DFT results

formula  symmetry  theory  result  lab value
Ti₃NaRb₂F₁₂  No. 11  r²SCAN+U  volume magnetization μ_0M 0.083 T  -
PuPb₂NaCl₈  No. 10  r²SCAN+rVV10  volume magnetization μ_0M 0.16 T  -
MoSn₂TlF₈  No. 2  r²SCAN+U  volume magnetization μ_0M 0.17 T  -
Pt₉CoMn₂  No. 123  r2SCAN  volume magnetization μ_0M 0.83 T; spin polarization at E_F 21 %  -
FeLa₂O₅  No. 62  r²SCAN+U  volume magnetization μ_0M 0.38 T; spin polarization at E_F 100 %  -
KBr2Cl6  C2/c  r²SCAN+rVV10  volume magnetization μ_0M 0.045 T; spin polarization at E_F -79 %  -
TaNiO₄  No. 109  r²SCAN+U  volume magnetization μ_0M 0.18 T  -
Cr₄CeS₈  No. 166  r2SCAN  volume magnetization μ_0M 0.27 T  -
MnCr₂V  No. 216  r2SCAN  volume magnetization μ_0M 0.011 T; spin polarization at E_F 40 %  -
TaSc₂Ba₃O₉  No. 164  r2SCAN  volume magnetization μ_0M 0.055 T; spin polarization at E_F -98 %  -
FeMg₃Y₄  No. 123  r2SCAN  volume magnetization μ_0M 0.070 T; spin polarization at E_F -27 %  -
CrRh3Pt12  P4/mmm  r2SCAN  volume magnetization μ_0M 0.11 T; spin polarization at E_F -15 %  -
AlNi₂O₄  No. 74  r²SCAN+U  volume magnetization μ_0M 0.17 T; spin polarization at E_F -100 %  -
AlNiFe₂  No. 216  r2SCAN  volume magnetization μ_0M 1.27 T; spin polarization at E_F 25 %  saturation moment per atom = 1.115 μB (inverse Heusler, Hg2CuTi type, SQUID magnetometry)
IrSc₂Y  No. 63  r2SCAN  volume magnetization μ_0M 0.12 T; spin polarization at E_F 7 %  -
Pt₃Ni₃Co₂  No. 47  r2SCAN  volume magnetization μ_0M 0.91 T; spin polarization at E_F -63 %  -